Computed values

r2SCAN gives Ca3Fe4V6O24 (space group P-1) a maximum local moment m_max of 3.86 μ_B, a saturation magnetization of 0.00 T and an energy by which FM order is favored over the best competing order of -18 meV per magnetic atom. PBE0 predicts that AuGe2Si21O48 (space group C2) (remark: the magnetic order is undecided) has a maximum local moment m_max of 0.25 μ_B and a saturation magnetization of 0.01 T. r2SCAN predicts that Ca3Co4Ga4 (space group #217) has a maximum local moment m_max of 1.37 μ_B, a saturation magnetization of 0.00 T, an unsigned degree of spin polarisation at E_F of 0.00 % and an energy by which FM order is favored over the best competing order of -57 meV per magnetic atom. r²SCAN+rVV10 gives Cl6IrNi (space group #5) a maximum local moment m_max of 1.50 μ_B, a saturation magnetization of 0.07 T and an energy by which FM order is favored over the best competing order of 8 meV per magnetic atom. r2SCAN predicts that Sc3Co7B2 (space group P63/mmc) has a maximum local moment m_max of 1.88 μ_B, a saturation magnetization of 0.00 T, an unsigned degree of spin polarisation at E_F of 0.00 % and an energy by which FM order is favored over the best competing order of -9 meV per magnetic atom. r²SCAN+U predicts that CaO4V2 (space group #14) has a maximum local moment m_max of 1.50 μ_B, a saturation magnetization of 0.00 T and an energy by which FM order is favored over the best competing order of -25 meV per magnetic atom. In the lab, it shows an ordered moment of 1.06 μB (antiferromagnetic low-temperature phase, for V, neutron powder diffraction). r2SCAN gives Ni2PdSe2 (space group #139) (remark: the magnetic order is undecided) a maximum local moment m_max of 0.38 μ_B, a saturation magnetization of 0.00 T, an unsigned degree of spin polarisation at E_F of 0.00 % and an energy by which FM order is favored over the best competing order of -2 meV per magnetic atom. r2SCAN gives Hf2Co2Ga (space group P4/mbm) a maximum local moment m_max of 1.23 μ_B, a saturation magnetization of 0.00 T, an unsigned degree of spin polarisation at E_F of 0.00 % and an energy by which FM order is favored over the best competing order of -20 meV per magnetic atom. r2SCAN gives La3Ni (space group #62) (remark: the magnetic order is undecided) a maximum local moment m_max of 0.04 μ_B, a saturation magnetization of 0.04 T and an unsigned degree of spin polarisation at E_F of 12 %. r2SCAN predicts that Co5Ga2Mn (space group #166) has a maximum local moment m_max of 3.22 μ_B, a saturation magnetization of 1.29 T, an unsigned degree of spin polarisation at E_F of 22 % and an energy by which FM order is favored over the best competing order of 95 meV per magnetic atom. r²SCAN+U gives Cu16In7BO32 (space group C2) (remark: the magnetic order is undecided) a maximum local moment m_max of 0.63 μ_B, a saturation magnetization of 0.00 T and an energy by which FM order is favored over the best competing order of -9 meV per magnetic atom. r2SCAN predicts that Ca2IrO6Ti (space group #14) has a maximum local moment m_max of 0.44 μ_B, a saturation magnetization of 0.10 T, an unsigned degree of spin polarisation at E_F of 100 % and an energy by which FM order is favored over the best competing order of 11 meV per magnetic atom.